Relaxed structures from a DFT study of Co on Ge's site in GeO2 (P3121)

They can include metastable forms and reference structures, such as a clean host or a free molecule. Learned potentials proposed many of the starting structures, and made any amorphous part.

A periodic cell (CoGe53O108, atomic moments summing to 4.7 μB), relaxed in r2SCAN:
162
Lattice="7.4813 -4.3193 -11.3487 0 8.6387 -11.3487 7.4813 4.3193 11.3487" pbc="T T T"
O 8.037 2.605 -17.497
Ge 6.358 2.386 -17.016
O 5.732 3.958 -16.535
O 6.169 1.331 -15.613
O 3.683 5.654 -15.621
O 8.67 5.655 -15.62
Ge 7.215 0.001 -15.131
Ge 4.722 4.322 -15.131
Ge 9.712 4.323 -15.132
O 8.67 2.991 -14.643
O 6.18 7.306 -14.646
O 11.166 7.305 -14.64
O 8.227 0.366 -13.73
O 5.74 4.681 -13.732
O 10.726 4.682 -13.731
Ge 8.858 1.934 -13.24
Ge 6.377 6.247 -13.245
Ge 11.359 6.249 -13.238
O 5.546 1.696 -12.751
O 3.058 6.003 -12.763
O 8.05 6.012 -12.754
O 8.039 2.631 -11.838
O 5.557 6.935 -11.841
O 10.539 6.943 -11.835
Ge 8.85 -1.897 -11.365
Ge 3.88 6.699 -11.36
Ge 6.365 2.393 -11.35
Ge 8.864 6.709 -11.349
O 8.23 -0.326 -10.867
O 5.733 3.96 -10.862
O 10.723 3.957 -10.86
O 3.241 8.261 -10.856
O 8.233 8.277 -10.861
O 13.223 8.272 -10.858
O 8.646 -2.97 -9.972
O 3.679 5.645 -9.955
O 6.169 1.34 -9.944
O 11.162 1.333 -9.945
O 13.665 5.649 -9.937
O 8.671 5.653 -9.946
Ge 7.216 0.013 -9.458
Ge 4.721 4.319 -9.459
Ge 9.711 4.321 -9.458
Co 2.195 8.637 -9.459
Ge 7.222 8.639 -9.457
Ge 12.21 8.639 -9.457
O 6.184 -1.33 -8.976
O 3.68 2.987 -8.969
O 8.669 2.99 -8.968
O 6.182 7.305 -8.972
O 11.169 7.308 -8.968
O 1.165 7.287 -8.943
O 8.224 0.369 -8.053
O 5.731 4.683 -8.055
O 10.722 4.683 -8.054
O 3.24 9.016 -8.062
O 8.232 9.002 -8.053
O 13.221 9.006 -8.055
Ge 6.371 -2.383 -7.568
Ge 3.872 1.932 -7.565
Ge 8.86 1.936 -7.564
Ge 6.366 6.25 -7.568
Ge 11.353 6.251 -7.564
Ge 1.368 6.216 -7.549
O 8.045 -2.614 -7.077
O 5.545 1.696 -7.075
O 10.533 1.696 -7.075
O 3.047 6.002 -7.069
O 8.038 6.012 -7.074
O 13.026 6.009 -7.072
O 5.55 -1.689 -6.166
O 10.539 -1.686 -6.151
O 3.05 2.624 -6.162
O 8.04 2.628 -6.161
O 13.027 2.624 -6.161
O 5.543 6.948 -6.169
O 10.533 6.945 -6.162
Ge 3.877 -1.928 -5.675
Ge 8.862 -1.924 -5.672
Ge 1.377 2.386 -5.673
Ge 6.366 2.391 -5.673
Ge 11.353 2.39 -5.672
Ge 3.872 6.706 -5.674
Ge 8.86 6.708 -5.673
O 3.243 -0.361 -5.184
O 8.229 -0.356 -5.185
O 0.745 3.955 -5.184
O 5.733 3.959 -5.187
O 10.721 3.958 -5.186
O 3.236 8.275 -5.191
O 8.226 8.276 -5.187
O 1.188 1.329 -4.27
O 6.174 1.335 -4.269
O 11.162 1.332 -4.27
O 3.682 5.653 -4.268
O 8.668 5.652 -4.27
O 6.178 9.972 -4.269
Ge 2.23 -0.002 -3.782
Ge 7.217 0.004 -3.782
Ge 12.204 0 -3.783
Ge 4.723 4.32 -3.783
Ge 9.71 4.32 -3.783
Ge 7.216 8.637 -3.784
O 3.682 2.987 -3.297
O 8.669 2.988 -3.294
O 13.651 2.99 -3.3
O 6.174 7.305 -3.296
O 11.163 7.309 -3.294
O 8.67 11.624 -3.293
O 3.236 0.365 -2.375
O 8.227 0.365 -2.379
O 13.214 0.363 -2.379
O 5.733 4.681 -2.38
O 10.721 4.683 -2.38
O 8.228 8.996 -2.381
Ge 3.872 1.934 -1.891
Ge 8.86 1.933 -1.891
Ge 13.84 1.935 -1.896
Ge 6.366 6.249 -1.892
Ge 11.353 6.251 -1.892
Ge 8.863 10.563 -1.893
O 0.557 1.716 -1.416
O 5.543 1.692 -1.397
O 10.533 1.694 -1.402
O 3.051 6.015 -1.402
O 8.04 6.011 -1.403
O 5.55 10.328 -1.398
O 3.048 2.636 -0.495
O 8.039 2.627 -0.489
O 13.026 2.63 -0.492
O 5.546 6.943 -0.489
O 10.533 6.943 -0.489
O 8.046 11.252 -0.487
Ge 6.366 2.389 0.003
Ge 11.353 2.389 0
Ge 3.872 6.708 0.001
Ge 8.86 6.704 0
Ge 6.373 11.022 0.004
O 5.731 3.956 0.49
O 10.721 3.957 0.489
O 8.225 8.271 0.488
O 6.18 1.332 1.406
O 11.168 1.331 1.403
O 8.668 5.649 1.404
Ge 4.721 4.32 1.894
Ge 9.711 4.319 1.892
Ge 7.215 8.626 1.893
O 3.678 2.994 2.389
O 8.671 2.986 2.381
O 6.169 7.299 2.379
O 5.733 4.679 3.297
O 10.722 4.683 3.294
O 8.228 8.965 3.303
Ge 3.877 1.938 3.794
Ge 8.863 1.931 3.784
Ge 6.364 6.246 3.785
O 5.555 1.706 4.275
O 10.538 1.697 4.271
O 8.038 6.008 4.275
O 8.049 2.627 5.19
Ge 6.375 2.393 5.68
O 5.739 3.96 6.166

A periodic cell (CoGe53O108, charge +2, atomic moments summing to 4.7 μB), relaxed in r2SCAN with forces of up to 0.41 eV/Å left:
162
Lattice="7.4813 -4.3193 -11.3487 0 8.6387 -11.3487 7.4813 4.3193 11.3487" pbc="T T T"
O 8.168 4.936 -21.013
O 7.956 2.484 -17.489
Ge 6.257 2.419 -16.982
O 5.708 4.001 -16.528
O 8.618 5.587 -15.66
O 3.692 5.739 -15.65
O 6.26 1.37 -15.522
Ge 7.243 0.003 -15.137
Ge 9.709 4.318 -15.14
Ge 4.69 4.396 -15.12
O 8.739 2.88 -14.692
O 6.192 7.309 -14.709
O 11.167 7.227 -14.616
O 5.757 4.708 -13.755
O 8.348 0.285 -13.657
O 10.666 4.634 -13.694
Ge 6.416 6.277 -13.292
Ge 8.917 2.037 -13.173
Ge 11.36 6.186 -13.197
O 5.543 1.709 -12.768
O 3.071 6.048 -12.82
O 8.087 6.032 -12.802
Ge 8.794 -1.045 -12.265
O 7.984 2.706 -11.866
O 5.61 6.961 -11.884
O 10.554 6.903 -11.805
Ge 3.915 6.787 -11.452
Ge 6.307 2.445 -11.357
Ge 8.863 6.705 -11.362
O 3.302 8.375 -11.03
O 8.291 -0.121 -10.903
O 5.708 4.025 -10.901
O 13.167 8.23 -10.879
O 8.26 8.28 -10.868
O 10.74 3.906 -10.844
O 6.136 1.37 -9.963
O 8.648 5.622 -9.98
O 3.684 5.783 -10
O 11.152 1.267 -9.871
O 13.742 5.68 -9.827
Ge 7.213 0.058 -9.495
Ge 9.698 4.309 -9.471
Ge 4.683 4.421 -9.515
Co 2.542 8.634 -9.464
Ge 7.253 8.641 -9.462
Ge 12.195 8.639 -9.459
O 0.694 7.999 -9.234
O 6.273 -1.369 -9.096
O 8.679 2.955 -8.998
O 3.664 3.059 -9.047
O 6.201 7.313 -8.995
O 11.176 7.293 -8.961
O 8.227 0.36 -8.092
O 5.672 4.717 -8.082
O 10.693 4.67 -8.058
O 8.263 8.999 -8.058
O 13.169 9.044 -8.039
O 3.312 8.901 -7.904
Ge 3.917 1.992 -7.67
Ge 6.369 -2.345 -7.613
Ge 8.889 1.915 -7.587
Ge 11.306 6.238 -7.557
Ge 6.368 6.256 -7.597
O 8.034 -2.591 -7.1
O 10.552 1.659 -7.068
O 5.566 1.761 -7.124
O 8.026 5.99 -7.078
O 12.948 5.927 -6.968
O 2.985 5.778 -6.824
Ge 1.308 5.363 -6.658
O 3.03 2.715 -6.293
O 5.539 -1.581 -6.249
O 8.081 2.615 -6.183
O 13.027 2.612 -6.153
O 5.529 6.973 -6.213
O 10.502 6.958 -6.165
O 10.555 -1.733 -6.104
Ge 3.881 -1.867 -5.727
Ge 8.86 -1.945 -5.681
Ge 1.435 2.278 -5.747
Ge 6.402 2.417 -5.712
Ge 11.346 2.366 -5.658
Ge 8.83 6.706 -5.677
Ge 3.922 6.697 -5.603
O 0.868 4.035 -5.265
O 8.274 -0.362 -5.188
O 3.178 -0.318 -5.234
O 10.738 3.942 -5.173
O 5.809 4.006 -5.223
O 3.248 8.257 -5.173
O 8.182 8.266 -5.194
O 6.181 1.349 -4.322
O 8.665 5.654 -4.269
O 11.179 1.309 -4.248
O 1.261 1.442 -4.225
O 3.776 5.683 -4.161
O 6.185 9.97 -4.217
Ge 12.17 -0.073 -3.798
Ge 2.229 -0.001 -3.783
Ge 7.224 0.02 -3.822
Ge 4.833 4.321 -3.788
Ge 9.706 4.322 -3.788
Ge 7.221 8.623 -3.757
O 3.779 2.959 -3.419
O 13.746 2.952 -3.398
O 8.663 2.993 -3.303
O 6.186 7.289 -3.256
O 11.174 7.339 -3.317
O 8.615 11.696 -3.254
O 13.192 0.318 -2.393
O 3.261 0.382 -2.411
O 8.188 0.377 -2.388
O 10.74 4.699 -2.404
O 8.272 9.002 -2.391
O 5.796 4.641 -2.347
Ge 3.928 1.943 -1.977
Ge 8.834 1.937 -1.899
Ge 13.74 1.902 -1.941
Ge 6.399 6.225 -1.861
Ge 11.343 6.275 -1.913
Ge 8.856 10.582 -1.89
O 5.535 1.669 -1.366
O 10.504 1.679 -1.407
O 0.475 1.834 -1.431
O 8.075 6.016 -1.383
O 3.03 5.92 -1.278
O 5.538 10.222 -1.328
O 2.99 2.859 -0.757
O 12.951 2.711 -0.602
O 8.03 2.649 -0.495
O 5.563 6.892 -0.453
O 10.549 6.976 -0.5
O 8.031 11.222 -0.467
Ge 6.371 2.387 0.02
Ge 11.308 2.401 -0.015
Ge 8.886 6.72 0.017
Ge 6.363 10.98 0.042
Ge 3.916 6.649 0.096
O 5.674 3.925 0.506
O 10.688 3.967 0.481
O 8.219 8.276 0.517
O 6.202 1.332 1.42
O 11.181 1.349 1.392
O 8.681 5.685 1.432
Ge 4.687 4.219 1.941
Ge 9.701 4.329 1.899
Ge 7.206 8.576 1.922
O 3.679 2.863 2.425
O 8.649 3.02 2.412
O 6.134 7.261 2.388
O 5.713 4.609 3.327
O 10.753 4.732 3.266
O 8.286 8.757 3.328
Ge 8.862 1.935 3.792
Ge 6.307 6.19 3.786
Ge 3.915 1.852 3.872
O 10.552 1.731 4.236
O 5.611 1.685 4.304
O 7.985 5.928 4.296
O 8.084 2.607 5.232
Ge 6.41 2.365 5.716
O 5.751 3.933 6.182

A periodic cell (CoGe53O108, charge +4, atomic moments summing to 1.1 μB), relaxed in r2SCAN:
162
Lattice="7.4813 -4.3193 -11.3487 0 8.6387 -11.3487 7.4813 4.3193 11.3487" pbc="T T T"
O 8.226 4.423 -20.899
O 7.976 2.446 -17.482
Ge 6.273 2.395 -16.97
O 5.74 3.984 -16.506
O 8.623 5.59 -15.676
O 3.684 5.714 -15.621
O 6.287 1.349 -15.507
Ge 9.709 4.3 -15.191
Ge 7.257 -0.024 -15.111
Ge 4.699 4.373 -15.115
O 8.733 2.882 -14.683
O 11.178 7.216 -14.651
O 6.184 7.335 -14.666
O 10.718 4.613 -13.778
O 5.725 4.72 -13.722
O 8.379 0.25 -13.607
Ge 6.417 6.275 -13.278
Ge 8.928 2.037 -13.168
Ge 11.364 6.173 -13.232
O 5.577 1.732 -12.772
O 8.081 6.006 -12.785
O 3.056 6.16 -12.731
Ge 8.812 -1.076 -12.232
O 8.013 2.655 -11.824
O 10.556 6.893 -11.84
O 5.632 6.969 -11.839
Ge 8.874 6.698 -11.362
Ge 3.967 6.753 -11.363
Ge 6.315 2.459 -11.348
O 3.512 8.527 -11.056
O 10.712 3.918 -10.867
O 5.712 4.034 -10.863
O 8.24 8.273 -10.884
O 8.408 -0.258 -10.777
O 13.213 8.218 -10.841
O 6.15 1.347 -9.981
O 8.658 5.638 -9.965
O 11.178 1.272 -9.921
O 3.696 5.805 -9.914
O 13.773 5.658 -9.808
Ge 7.215 0.052 -9.47
Ge 9.692 4.309 -9.464
Ge 4.701 4.405 -9.459
Ge 7.233 8.621 -9.479
Ge 12.18 8.612 -9.456
O 6.257 -1.371 -9.084
O 8.667 2.96 -8.99
O 3.665 3.054 -9.012
O 6.164 7.318 -8.986
O 11.174 7.261 -8.963
O 3.277 9.163 -8.495
O 8.22 0.37 -8.064
O 10.711 4.644 -8.061
O 8.215 9.009 -8.07
O 13.217 9.011 -8.075
O 5.694 4.717 -8.038
Ge 6.328 -2.357 -7.607
Ge 8.858 1.94 -7.561
Ge 3.902 1.971 -7.639
Ge 11.321 6.21 -7.551
Ge 6.377 6.271 -7.577
O 8.019 -2.592 -7.147
O 5.554 1.749 -7.097
O 10.526 1.666 -7.064
O 8.034 6.025 -7.066
O 12.972 5.926 -6.975
O 5.586 10.256 -7.027
O 3.003 5.663 -6.78
Ge 1.307 5.309 -6.643
O 3.015 2.667 -6.251
O 10.493 -1.738 -6.19
O 5.531 -1.635 -6.21
O 8.047 2.643 -6.159
O 13.023 2.587 -6.166
O 10.528 6.945 -6.16
O 5.497 7.005 -6.226
Ge 3.862 -1.903 -5.704
Ge 8.79 -1.946 -5.703
Ge 1.41 2.235 -5.738
Ge 6.372 2.421 -5.683
Ge 11.339 2.37 -5.663
Ge 8.858 6.715 -5.661
Ge 3.913 6.649 -5.598
O 3.151 8.216 -5.301
O 8.234 -0.362 -5.205
O 3.18 -0.343 -5.22
O 0.865 3.989 -5.237
O 5.705 3.979 -5.175
O 10.76 3.953 -5.176
O 8.235 8.285 -5.171
O 11.186 1.301 -4.258
O 6.168 1.361 -4.279
O 8.675 5.652 -4.262
O 1.231 1.391 -4.217
O 6.202 9.948 -4.212
O 3.79 5.743 -4.086
Ge 12.182 -0.076 -3.811
Ge 2.218 -0.032 -3.781
Ge 7.226 0.029 -3.804
Ge 9.733 4.332 -3.786
Ge 4.801 4.351 -3.713
Ge 7.262 8.618 -3.739
O 13.722 2.952 -3.372
O 8.701 2.989 -3.308
O 6.228 7.271 -3.271
O 11.179 7.323 -3.309
O 3.651 3.079 -3.216
O 8.617 11.661 -3.242
O 13.235 0.289 -2.421
O 3.269 0.353 -2.407
O 8.248 0.365 -2.405
O 10.771 4.688 -2.398
O 5.817 4.64 -2.31
O 8.279 8.999 -2.34
Ge 3.966 1.889 -1.963
Ge 8.932 1.913 -1.933
Ge 13.761 1.875 -1.946
Ge 6.437 6.233 -1.86
Ge 11.367 6.264 -1.904
Ge 8.834 10.589 -1.846
O 0.522 1.823 -1.475
O 5.585 1.646 -1.387
O 10.598 1.68 -1.427
O 8.108 6.021 -1.38
O 3.034 5.876 -1.27
O 5.536 10.21 -1.33
O 2.976 2.532 -0.523
O 8.13 2.603 -0.502
O 13.031 2.639 -0.547
O 5.577 6.919 -0.469
O 10.587 6.965 -0.481
O 8.022 11.246 -0.428
Ge 6.474 2.368 -0.033
Ge 11.36 2.389 0
Ge 8.922 6.713 0.026
Ge 3.923 6.689 0.053
Ge 6.348 10.949 0.053
O 5.744 3.909 0.425
O 10.746 3.958 0.49
O 8.258 8.267 0.538
Co 3.302 1.269 1.237
O 1.226 1.093 1.28
O 6.138 1.297 1.346
O 11.173 1.324 1.394
O 8.693 5.655 1.42
Ge 4.784 4.292 1.835
Ge 9.728 4.312 1.889
Ge 7.217 8.533 1.929
O 3.774 2.816 2.273
O 8.665 2.996 2.379
O 6.152 7.19 2.354
O 5.678 4.57 3.316
O 10.743 4.712 3.282
O 8.25 8.677 3.375
Ge 8.873 1.925 3.768
Ge 6.305 6.164 3.785
Ge 3.931 1.859 3.879
O 10.552 1.698 4.243
O 7.971 5.867 4.3
O 8.072 2.61 5.192
Ge 6.427 2.339 5.729
O 5.716 3.896 6.136

A periodic cell (CoGe23O48, charge +4, atomic moments summing to 0.8 μB), relaxed in r2SCAN with forces of up to 0.42 eV/Å left:
72
Lattice="-4.9875 -8.6387 0 -9.9751 0 0 0 0 -11.3487" pbc="T T T"
Ge -8.548 -6.31 -11.316
Ge -6.004 -1.779 -11.292
Ge -11.013 -2.029 -11.241
O -11.231 -8.613 -11.027
O -9.245 -4.749 -10.87
O -4.207 -4.486 -10.813
O -1.691 -0.453 -10.826
O -13.802 -8.141 -10.263
Co -12.026 -7.427 -10.054
O -8.741 -7.352 -9.913
O -6.324 -2.781 -9.883
O -13.933 -6.965 -9.803
O -11.164 -3.028 -9.773
Ge -5.352 -4.202 -9.462
Ge -10.196 -4.438 -9.444
Ge -2.716 -0.06 -9.434
O -11.212 -5.951 -9.103
O -6.34 -5.606 -9.063
O -3.794 -1.353 -8.943
O -11.91 -8.195 -8.476
O -6.666 -8.265 -8.076
O -4.34 -3.971 -8.049
O -9.303 -4.44 -7.926
Ge -6.134 -6.653 -7.638
Ge -11.098 -6.862 -7.499
Ge -3.683 -2.42 -7.543
O -4.454 -6.822 -7.135
O -9.483 -7.237 -6.982
O -2.052 -2.761 -6.99
O -7.028 -3.101 -6.696
Ge -8.731 -3.451 -6.596
O -11.923 -6.061 -6.199
O -7.021 -6.005 -6.241
O -4.553 -1.699 -6.19
O -9.528 -1.972 -6.139
Ge -8.602 -6.456 -5.662
Ge -3.643 -6.238 -5.69
Ge -1.25 -1.994 -5.636
Ge -6.135 -2.059 -5.55
O -6.862 -0.479 -5.265
O -9.21 -4.73 -5.244
O -1.83 -0.394 -5.208
O -4.16 -4.653 -5.1
O -13.793 -7.303 -4.3
O -8.802 -7.338 -4.166
O -11.311 -3.022 -4.185
O -6.13 -2.939 -3.998
Ge -2.79 -0.096 -3.762
Ge -7.793 -0.026 -3.829
Ge -5.218 -4.402 -3.729
Ge -10.206 -4.272 -3.681
O -6.314 -5.699 -3.328
O -3.738 -1.515 -3.291
O -8.812 -1.34 -3.254
O -11.241 -5.606 -3.2
O -11.713 -8.296 -2.463
O -9.028 -3.97 -2.422
O -6.779 -8.392 -2.348
O -4.099 -4.115 -2.194
Ge -11.054 -6.787 -1.897
Ge -6.203 -6.795 -1.94
Ge -8.519 -2.366 -1.849
Ge -3.488 -2.376 -1.792
O -4.495 -6.847 -1.459
O -9.427 -7.02 -1.331
O -6.833 -2.44 -1.336
O -1.891 -2.843 -1.235
Ge -3.738 -5.398 -0.853
O -12.087 -6.144 -0.487
O -6.917 -6.025 -0.529
O -9.352 -1.797 -0.402
O -4.312 -1.675 -0.419

A periodic cell (CoGe23O48, charge +4, net moment 1 μB), relaxed in HSE06 with forces of up to 0.28 eV/Å left:
72
Lattice="-4.9875 -8.6387 0 -9.9751 0 0 0 0 -11.3487" pbc="T T T"
Ge -8.56 -6.288 -11.346
Ge -6.051 -1.889 -11.341
Ge -11.047 -1.982 -11.235
O -6.48 -0.143 -11.004
O -9.209 -4.752 -10.843
O -1.773 -0.46 -10.799
O -4.113 -4.623 -10.745
O -13.788 -7.578 -10.065
Co -11.677 -7.378 -10.146
O -8.847 -7.386 -10.012
O -6.278 -2.895 -9.956
O -11.092 -2.988 -9.793
O -14.245 -8.512 -9.497
Ge -5.285 -4.25 -9.467
Ge -10.138 -4.372 -9.445
Ge -2.793 -0.029 -9.443
O -11.184 -5.848 -9.083
O -6.277 -5.613 -9.047
O -3.814 -1.325 -8.933
O -11.693 -8.123 -8.493
O -6.787 -8.178 -8.101
O -4.328 -3.922 -8.065
O -9.242 -4.317 -7.958
Ge -6.157 -6.634 -7.629
Ge -3.698 -2.386 -7.558
Ge -11.086 -6.781 -7.491
O -4.511 -6.837 -7.112
O -9.486 -7.076 -6.959
O -2.078 -2.675 -7.01
Ge -8.717 -3.394 -6.595
O -7.036 -3.072 -6.621
O -11.983 -6.067 -6.231
O -7.015 -5.991 -6.238
O -9.556 -1.963 -6.152
O -4.564 -1.706 -6.211
Ge -3.671 -6.276 -5.705
Ge -1.261 -1.974 -5.66
Ge -8.575 -6.399 -5.645
Ge -6.098 -2.061 -5.518
O -9.185 -4.682 -5.248
O -6.835 -0.518 -5.219
O -1.807 -0.403 -5.183
O -4.155 -4.724 -5.066
O -13.765 -7.344 -4.341
O -8.739 -7.325 -4.198
O -11.31 -3.018 -4.248
O -6.01 -2.932 -3.992
Ge -2.743 -0.062 -3.759
Ge -7.767 -0.021 -3.831
Ge -5.173 -4.409 -3.712
Ge -10.21 -4.228 -3.728
O -11.178 -5.594 -3.288
O -6.291 -5.637 -3.265
O -3.672 -1.454 -3.248
O -8.785 -1.295 -3.239
O -11.691 -8.231 -2.504
O -6.741 -8.316 -2.379
O -9.118 -3.89 -2.439
O -4.06 -4.112 -2.177
Ge -11.024 -6.736 -1.987
Ge -6.177 -6.755 -1.924
Ge -8.59 -2.323 -1.853
Ge -3.492 -2.364 -1.797
O -4.489 -6.797 -1.457
O -9.451 -6.962 -1.341
O -6.938 -2.482 -1.337
O -1.929 -2.789 -1.198
Ge -3.686 -5.409 -0.842
O -12.02 -6.104 -0.567
O -6.936 -6.062 -0.522
O -4.398 -1.733 -0.475
O -9.428 -1.728 -0.446

A periodic cell (CoGe23O48, charge +3), relaxed in HSE06 with forces of up to 0.19 eV/Å left:
72
Lattice="-4.9875 -8.6387 0 -9.9751 0 0 0 0 -11.3487" pbc="T T T"
Ge -8.635 -6.284 -11.336
Ge -11.067 -1.995 -11.267
O -6.544 -0.241 -10.862
O -9.289 -4.752 -10.846
O -4.107 -4.517 -10.824
O -1.712 -0.446 -10.801
O -8.731 -7.334 -9.955
O -6.294 -2.951 -9.983
O -11.184 -3.017 -9.852
O -14.006 -8.286 -9.589
Co -12.346 -8.333 -9.534
Ge -10.254 -4.419 -9.452
Ge -5.244 -4.266 -9.508
Ge -2.72 -0.003 -9.446
O -8.726 -0.856 -9.179
O -6.147 -5.687 -9.097
O -11.25 -5.813 -9.01
O -3.782 -1.282 -8.949
O -6.694 -8.215 -8.086
O -4.327 -3.89 -8.088
O -11.766 -8.261 -7.976
O -9.22 -4.211 -8.045
Ge -6.055 -6.663 -7.651
Ge -3.695 -2.356 -7.585
Ge -11.073 -6.663 -7.491
O -4.423 -6.841 -7.085
O -9.462 -7.008 -6.985
O -2.081 -2.648 -7.021
Ge -8.706 -3.318 -6.68
O -7.035 -2.941 -6.716
O -6.942 -5.96 -6.305
O -11.939 -5.951 -6.188
O -9.556 -1.916 -6.167
O -4.56 -1.665 -6.239
Ge -8.51 -6.34 -5.709
Ge -3.612 -6.223 -5.679
Ge -1.256 -1.956 -5.673
Ge -6.11 -1.981 -5.562
O -9.103 -4.616 -5.327
O -6.805 -0.446 -5.165
O -1.774 -0.383 -5.178
O -4.173 -4.679 -5.082
O -13.74 -7.281 -4.309
O -11.302 -3.036 -4.291
O -8.659 -7.244 -4.247
O -6.08 -2.906 -4.068
Ge -12.756 -8.617 -3.789
Ge -7.708 -8.636 -3.774
Ge -10.176 -4.251 -3.828
Ge -5.215 -4.357 -3.749
O -11.006 -5.721 -3.512
O -6.299 -5.608 -3.285
O -3.707 -1.362 -3.291
O -8.8 -1.269 -3.254
O -9.133 -3.898 -2.502
O -6.737 -8.262 -2.381
O -11.755 -8.18 -2.428
O -4.141 -4.006 -2.239
Ge -11.04 -6.655 -2.031
Ge -6.209 -6.688 -1.905
Ge -8.613 -2.341 -1.898
Ge -3.553 -2.278 -1.838
O -4.532 -6.726 -1.413
O -6.959 -2.521 -1.388
O -9.499 -6.981 -1.333
O -1.974 -2.675 -1.279
O -11.987 -5.712 -0.879
Ge -3.682 -5.311 -0.925
O -7.024 -5.983 -0.554
O -9.443 -1.778 -0.483
O -4.47 -1.663 -0.519
Ge -6.107 -1.929 -0.017

A periodic cell (CoGe23O48, charge +3, net moment 2 μB), relaxed in HSE06 with forces of up to 0.26 eV/Å left:
72
Lattice="-4.9875 -8.6387 0 -9.9751 0 0 0 0 -11.3487" pbc="T T T"
Ge -11.049 -2.035 -11.271
O -6.503 -0.251 -11.092
O -9.231 -4.791 -10.796
O -4.145 -4.641 -10.778
O -1.751 -0.498 -10.804
O -8.957 -7.525 -10.098
O -6.287 -2.916 -10.013
O -11.22 -3.103 -9.891
Co -10.934 -7.98 -9.732
O -13.792 -8.391 -9.529
Ge -5.301 -4.254 -9.516
Ge -2.759 -0.064 -9.467
Ge -10.217 -4.429 -9.415
O -6.308 -5.594 -9.051
O -11.102 -5.915 -8.984
O -9.207 -0.739 -9.006
O -3.853 -1.299 -8.947
O -11.416 -8.285 -8.061
O -6.866 -8.118 -8.104
O -4.362 -3.909 -8.092
O -9.209 -4.12 -8.035
Ge -6.145 -6.603 -7.644
Ge -3.732 -2.383 -7.581
Ge -11.112 -6.723 -7.36
O -4.506 -6.841 -7.131
O -2.085 -2.614 -7.073
O -9.453 -6.826 -6.891
Ge -8.707 -3.251 -6.655
O -7.028 -2.939 -6.688
O -12.056 -5.929 -6.182
O -6.915 -5.943 -6.206
O -9.577 -1.858 -6.156
O -4.542 -1.686 -6.207
Ge -3.729 -6.249 -5.698
Ge -1.289 -1.922 -5.705
Ge -8.497 -6.254 -5.6
Ge -6.106 -1.97 -5.546
O -9.086 -4.522 -5.261
O -6.844 -0.443 -5.2
O -1.842 -0.357 -5.224
O -4.276 -4.717 -5.067
O -13.852 -7.345 -4.356
O -11.351 -2.986 -4.31
O -8.666 -7.216 -4.178
O -6.073 -2.875 -4.038
Ge -12.807 -8.628 -3.826
Ge -10.22 -4.18 -3.808
Ge -2.741 -0.002 -3.782
Ge -5.257 -4.351 -3.702
O -11.04 -5.671 -3.555
O -3.717 -1.365 -3.282
O -6.38 -5.547 -3.17
O -8.798 -1.299 -3.242
O -11.77 -8.153 -2.511
O -6.705 -8.299 -2.418
O -9.219 -3.882 -2.442
O -4.113 -4.047 -2.244
Ge -11.077 -6.634 -2.095
Ge -6.2 -6.737 -1.896
Ge -8.601 -2.347 -1.868
Ge -3.507 -2.322 -1.861
O -4.514 -6.764 -1.46
O -9.516 -6.926 -1.412
O -6.951 -2.611 -1.402
O -1.906 -2.681 -1.333
O -11.982 -5.722 -0.886
Ge -3.69 -5.361 -0.9
O -6.999 -6.189 -0.451
O -4.409 -1.812 -0.502
O -9.414 -1.796 -0.431
Ge -6.097 -1.91 -0.072
Ge -8.663 -6.304 -0.042

A periodic cell (CoGe23O48, charge +2, net moment 5 μB), relaxed in HSE06 with forces of up to 0.24 eV/Å left:
72
Lattice="-4.9875 -8.6387 0 -9.9751 0 0 0 0 -11.3487" pbc="T T T"
Ge -8.646 -6.272 -11.326
Ge -11.05 -1.975 -11.267
O -6.745 -0.374 -10.998
O -9.304 -4.746 -10.839
O -4.059 -4.544 -10.803
O -1.765 -0.44 -10.838
O -8.755 -7.334 -9.961
O -6.264 -2.98 -10.024
O -11.174 -2.995 -9.86
Ge -7.724 -8.636 -9.454
O -14.304 -8.092 -9.518
Ge -5.223 -4.267 -9.514
Ge -10.227 -4.377 -9.414
Co -7.453 -0.035 -9.434
O -9.279 -0.719 -9.273
O -6.133 -5.681 -9.085
O -3.773 -1.301 -8.963
O -11.249 -5.678 -8.905
O -6.781 -8.19 -8.052
O -9.071 -4.065 -8.126
O -4.322 -3.888 -8.078
O -11.712 -8.276 -7.894
Ge -6.052 -6.665 -7.651
Ge -3.667 -2.359 -7.594
Ge -11.108 -6.718 -7.506
O -9.446 -6.927 -7.023
O -4.444 -6.877 -7.043
O -2.039 -2.629 -7.046
Ge -8.657 -3.29 -6.67
O -6.987 -2.91 -6.681
O -6.925 -5.936 -6.3
O -11.931 -5.959 -6.171
O -4.488 -1.676 -6.214
O -9.525 -1.9 -6.142
Ge -8.503 -6.327 -5.734
Ge -13.564 -6.248 -5.67
Ge -1.234 -1.949 -5.681
Ge -6.047 -1.96 -5.54
O -9.089 -4.593 -5.34
O -1.739 -0.378 -5.173
O -4.166 -4.707 -5.066
O -6.74 -0.436 -5.123
O -13.734 -7.309 -4.297
O -8.643 -7.243 -4.273
O -11.308 -3.046 -4.313
O -6.024 -2.896 -4.053
Ge -12.735 -8.631 -3.776
Ge -7.691 -8.627 -3.782
Ge -10.183 -4.261 -3.848
Ge -5.194 -4.364 -3.732
O -10.99 -5.744 -3.535
O -6.303 -5.592 -3.263
O -3.673 -1.364 -3.3
O -8.758 -1.303 -3.253
O -9.16 -3.916 -2.51
O -11.727 -8.187 -2.43
O -6.726 -8.247 -2.388
O -4.104 -4.025 -2.238
Ge -11.022 -6.662 -2.038
Ge -6.209 -6.677 -1.886
Ge -8.582 -2.381 -1.893
Ge -3.527 -2.288 -1.843
O -9.467 -6.955 -1.358
O -4.528 -6.725 -1.413
O -6.944 -2.668 -1.407
O -1.94 -2.661 -1.294
O -11.958 -5.689 -0.914
Ge -3.657 -5.328 -0.91
O -7.021 -5.992 -0.527
O -9.431 -1.779 -0.504
O -4.466 -1.696 -0.547
Ge -6.126 -1.922 -0.062
